First-principles data

## Cs2MgCdBr6 [P-3m1]
r2SCAN results
volume per atom: 34.2 A^3/atom

## Li2RhGa (110) [No. 216], 8.4 Å film
PBEsol results
average nearest-neighbour interatomic distance: 2.493 angstrom
slab thickness between the outermost nuclei: 7.410 angstrom
shortest interatomic distance: 2.425 angstrom

## germanium (001) [No. 96], 3.6 Å film, hydrogen-capped
PBE results
film thickness t between the outermost non-hydrogen atom centers: 3.985 angstrom
closest contact distance among atoms other than hydrogen: 2.474 angstrom

## Ta3NbO10 [No. 6], Nb_i^0, 28-atom cell, from the pure elements
MACE-MPA-0 (machine-learned potential) results
remark: doubtful: it relaxed to a cell whose proportions differ from the given one's by over 8%
defect formation enthalpy ΔHf: 2.03 eV

## InGa2Al2AsSb4 [No. 5]
r2SCAN results
volume per atom: 28.9 A^3/atom

## wurtzite GaAs [P63mc]
RPBE results
calculated energy band gap: 0.34 eV
experiment: GaAs (phase not stated): band gap = 1.4 eV (n+ layer, rounded value)

## InGaMgO4 (11-20) [No. 160], 8.4 Å film
LDA results
remark: doubtful: it includes the strain energy of another functional's geometry
E_surf: 1.51 J/m2

## NbWB2 [Amm2], (010) surface, 9.6 Å film
LDA results
mean density of states in a window of roughly ±0.2 eV centred on EF: 0.576 states/eV per atom

## TiCu2 (001) [No. 63], 4.4 Å film
PBEsol results
electron work function: 4.57 eV

## Nb2Mo3 [C2/m], (100) surface, 6.5 Å film
PBEsol results
electron work function: 3.76 eV

## hexagonal niobium diboride, N_i^0, 24-atom cell
SCAN results
mean density of states in a window of roughly ±0.4 eV centred on EF: 0.294 states/eV per atom

## Sc4Co7Ge6 [No. 229], Si_Ge, 16.7% Si
r2SCAN results
mean density of states in a window of roughly ±0.4 eV centred on EF: 0.547 states/eV per atom

## Ni2In-type Zr2Al (11-20), 7.3 Å film
PBEsol results
average nearest-neighbour interatomic distance: 2.832 angstrom
slab thickness between the outermost nuclei: 4.950 angstrom
shortest interatomic distance: 2.782 angstrom

## TaReS2Te2 [Imm2], (110) surface, 10.2 Å film
PBE results
remark: doubtful: it includes the strain energy of another functional's geometry
E_surf: 0.43 J/m2

## tantalum(III) nitride [No. 187], Nb_Ta, under -2.4% of biaxial strain in the (0001) plane, 1 in 18
PBE results
mean density of states in a window of roughly ±0.4 eV centred on EF: 0.050 states/eV per atom

## Janus SnSSe, atomically thin sheet, 4 layers
HSE06@PBE results
calculated energy band gap: 1.06 eV
experiment: SnSSe (alloy, P-3m1): band gap = 1.59 eV (nanostructure, diffuse reflectance)

## K3Ta2NbO9 [P-3m1], neutral Ta vacancy, 30-atom cell
PBE results
calculated HOMO-LUMO energy gap ΔEHL: 0.000 eV

## Ga4AsSb3 [No. 160], V_Ga^0 (site 3 of 4), 32-atom cell
LDA results
mean density of states in a window of roughly ±0.4 eV centred on EF: 0.235 states/eV per atom

## aluminium nitride (10-10), 16.3 Å film
PBE results
E_surf: 2.12 J/m2

## Ru2Cu3Al5 [C2/m], (100) surface, 6.1 Å film
r2SCAN results
electron work function: 4.59 eV

## Li4Ge4TaNb3O20 [Pm]
SevenNet-l3i5 (machine-learned potential) results
formation energy: -2.22 eV atom⁻¹

## GaVC2 [No. 156], Ge_Ga (4-fold site), 1 in 8
LDA results
remark: doubtful: it includes the strain energy of another functional's geometry
substitution energy E_sub: -0.52 eV

## Ga3NPAs [Cm]
MACE-MPA-0 (machine-learned potential) results
K0: 69 GPa

## MgZn2S3 (010) [No. 8], 17.2 Å film
HSE06@PBE results
ionization energy: 6.75 eV

## magnesium metasilicate [No. 155], V_Mg^0, 40-atom cell
r2SCAN results
total spin moment ms of the cell: 2 Bohr magnetons
largest single-site spin moment (m_max): 0.344 Bohr magnetons

## PdSeS [No. 198]
optB86b-vdW results
remark: doubtful: it includes the strain energy of another functional's geometry
mixing energy relative to PdSe2 and PdS2 in the Pa-3 structure: 18.01 meV/atom

## Bi4InSbTe9 [No. 8]
PBE+D3(BJ) results
formation energy: -0.21 eV atom⁻¹

## GeSc2Se2Te2 (100) [No. 44], 5.6 Å film
PBE results
ionization energy: 4.73 eV

## InAlNSb [No. 156]
PBE results
volume per atom: 22.2 A^3/atom

## rokühnite (H4FeO2Cl2)
PBEsol+U results
remark: doubtful
calculated widest DOS gap near the Fermi level EF: 2.106 eV

## hcp Mg [P63/mmc], (10-10) surface, 11.0 Å film
EAM (force field) results
E_surf: 0.38 J/m2
experiment: Mg (P63/mmc): mean surface energy = 0.79 J/m²

## Ti2CuAl [No. 65], V_Cu^0, 32-atom cell
PBEsol results
mean density of states in a window of roughly ±0.4 eV centred on EF: 1.025 states/eV per atom